We ran DFT-PBEsol on In5AlN4P2 [P3m1, no. 156] (-2% [11-20] uniaxial strain) and found that its N(E) within ~0.4 eV of EF is 0.108 states/eV per atom, its strain energy is 2.265 meV/atom and its stress along the uniaxial loading direction (positive for tension) is -2.122 GPa.
We ran HSEsol on CoGe [P6/mmm] and found that its calculated electronic band gap is 0.0 eV. In the lab, CoGe (P213) shows a band gap of 0 eV (metallic, no gap).
We ran HSE06+D3 on C4H6N2Se3 [P2_1/c, no. 14] and found that its calculated direct gap Eg,dir is 3.266 eV and its hole eff. mass (directional harmonic avg.) is 4.564 m₀.
We ran DFT (LDA) on C3H12AlN [R3m] (on the lattice of C3H12GaN) and found that its effective mass of electrons is 1.37 m₀.
When WMo4Si3 [I4/mcm] is calculated with DFT (LDA), the N(E) within ~0.4 eV of EF is 0.640 states/eV per atom.
When BaSc2Te4O12 [P-1, no. 2] (-2.4% [100] uniaxial strain) is calculated with DFT (r2SCAN), the maximum first-shell bond length around scandium is 2.202 Å and the average strain perpendicular to the loading direction is 1.220 %.
We ran DFT (r2SCAN) on PdSn [Pnma, no. 62] and found that its a-axis length is 6.148 Å, its lattice parameter b is 3.915 Å, its lattice parameter c is 6.488 Å, its density is 9.575 g/cm3, its ⟨dNN⟩ is 2.668 Å and its shortest Sn–neighbor distance in the first coordination shell is 2.668 Å. Experiment gives it a = 6.13, b = 3.87, c = 6.32 Å (diffraction, on the paper's own axes).
When Li2HgSiS2Se2 [Aem2] is calculated with hybrid DFT (HSE06), the calculated electronic band gap is 3.0 eV.
When β-PbO [Pbcm, no. 57] (+3.6% (100) biaxial strain) is calculated with r²SCAN+rVV10, the direction-averaged in-plane stress σip (positive for tension) is 3.118 GPa.
We ran hybrid DFT (HSE06) on MnTiSb2 [P-3m1, no. 164] and found that its S-wave velocity of the polycrystalline material is 2.552 km/s and its Debye temperature from elastic constants is 299.8 K.
We ran SG4 on Ti6CuTe2 [P-62m, no. 189] and found that its N(E) within ~0.2 eV of EF is 0.699 states/eV per atom.
When cubic KTaO3 (initially P4mm) is calculated with optB88-vdW, the VRH shear modulus G is 128.8 GPa, the E_Hill is 316.7 GPa, the elastic stiffness coefficient c11 is 432.1 GPa, the elastic stiffness coefficient c12 is 76.76 GPa and the elastic stiffness coefficient c44 is 103.6 GPa. Measurements on it find a shear modulus of 124 GPa, a Young's modulus of 316 GPa, a C11 of 431 GPa (cubic, single crystal, 298 K), a C12 of 102.7 GPa (cubic perovskite, single crystal, Brillouin scattering) and a C44 of 99 GPa (cubic perovskite, single crystal, Brillouin scattering).
When Hf6SnBi2 [P-62m, no. 189] (P-62m configuration, 42% heteroatomic pairs) is calculated with DFT (r2SCAN) (remark: doubtful: a label or description may not fit the structure that was computed), the energy per atom referenced to the P-62m-ordered phase with 50% unlike pairs is 33.09 meV/atom.
When wolframite-type NiMoO4 [P2/c] (-1% biaxial strain in the (001) plane) is calculated with DFT-PBEsol, the largest single-site spin moment (m_max) is 1.439 μB, the strain energy is 2.012 meV/atom and the direction-averaged in-plane stress σip (positive for tension) is -2.840 GPa. Experimentally, unstrained NiMoO4 (C2/m) has an ordered moment of 1.62 μB (for Ni, 1.5 K, neutron powder diffraction).
We ran BLYP on La2Cr2CSi2 [I4/mmm, no. 139] (at 2 GPa) and found that its calculated electronic band gap is 0.0 eV.
When Ti3SnO8 [P2, no. 3] (+1.5% [100] uniaxial strain) is calculated with rigid-ion Morse (force field), the volume per atom is 11 Å³/atom.